First-principles data

Crystal	Symmetry	Case	Functional	Remark	Result	observed
SrAuIn3	I4mm	-	DFT-r2SCAN	-	volume 26 Å³/atom	-
tetragonal CsO2	I4/mmm	+2.4% biaxial strain in the (001) plane	DFT-r2SCAN	-	mean Fermi velocity 0.899 10⁵ m/s; energy relative to the unstrained cell 3.409 meV/atom; mean in-plane stress, positive in tension 1.169 GPa	-
stishovite (silica)	-	-	PBE0	-	theoretical smallest direct gap 8.530 eV	optical gap 8.75 eV (single crystal, 290 K, optical absorption threshold)
Al₃Cu₃MoNb	Pmm2	+1.2% [001] uniaxial strain	DFT-HSE06	-	density of states within about 0.2 eV of the Fermi level 0.343 states/eV per atom	-
GaInO₆W	P3̄1c	-1% [0001] uniaxial strain	DFT-HSE06	-	volume 11 Å³/atom	-
Se₈Sn₃Ta	P3̄m1	-	rev-vdW-DF2	-	density of states within about 0.4 eV of the Fermi level 0.237 states/eV per atom	-
ordered Cs₀.₅K₀.₅ZnP	P3̄m1	fixed CsKZn₂As₂ cell	PET-OMat-S (machine-learned potential)	-	shear modulus (Hill average) 19.80 GPa; Young's modulus (Hill average) 44.92 GPa; elastic constant C11 65.30 GPa; elastic constant C12 5.69 GPa; elastic constant C13 2.81 GPa; elastic constant C33 37.82 GPa	-
HfInZr₂	P4/mmm	-	DFT-PBEsol	-	density of states within about 0.2 eV of the Fermi level 0.767 states/eV per atom; shear modulus (Hill average) 57.39 GPa; Young's modulus (Hill average) 146.3 GPa; elastic constant C11 155.7 GPa; elastic constant C12 81.33 GPa; elastic constant C13 85.80 GPa	-
CdI2-type silicon disulfide	P3̄m1	-	DFT (LDA)	-	theoretical band gap 1.2 eV	-
MnPd4CuGa2	P4/mmm	at 6 GPa	v2-sregTM	-	net moment 0.0 μB/atom	-
zinc hexafluorotitanate (ZnTiF₆)	P3̄1c	-	DFT-r2SCAN	-	energy of formation -3.3 eV/atom	-
Ba₃MoSe₆	C2/m	-	DFT (LDA)	doubtful: it includes the strain energy of another functional's geometry	energy of formation -1.2 eV/atom	-
CoIr₃Mn₄Rh₄Si₄	P4̄3m	-	HISS	-	theoretical band gap 0.0 eV	-
La₃LuPt₄Sn₂	Amm2	-	DFT-HSE06	doubtful: it includes the strain energy of another functional's geometry	energy of formation -1.2 eV/atom	-
Ga₂InSe₂Te	P3m1	-	revPBE0	-	theoretical smallest direct gap 1.508 eV	-
ordered In₀.₈₇₅Ga₀.₁₂₅Se₀.₅S₀.₅	P3m1	2 GPa	rev-vdW-DF2	-	volume 26 Å³/atom	-
Ag2ZnSiS4	Pc	-	DFT-PBEsol	-	hole mass (harmonic mean over directions) 0.779 m_e	-
Ba₃Ni₂O₆	I4/mmm	-	DFT-r2SCAN	-	energy of formation -2.1 eV/atom	-
O₄Rb₃Rh	I4/mmm	-	DFT-HSE06	-	theoretical band gap 1.0 eV	-
Hf3SiO	Cmcm	at 6 GPa	DFT-r2SCAN	-	volume 15 Å³/atom	-
In₃SSe₃	R3̄m	-	DFT (LDA)	-	volume 26 Å³/atom	-
Gd₂Mn₂O₇	C2/m	-3.6% [100] uniaxial strain	MS-B86bl	-	density of states within about 0.4 eV of the Fermi level 0.219 states/eV per atom; spin polarisation near the Fermi level 99.79 %; largest spin moment on one atom 6.843 μB	-
ordered Mg₀.₁₂₅Hg₀.₈₇₅S₀.₆₂₅Se₀.₃₇₅	P3m1	-	DFT-r2SCAN	-	volume 27 Å³/atom	-
BiCl₆Cu₂Tl	R3̄	-	DFT-PBEsol	-	volume 29 Å³/atom	-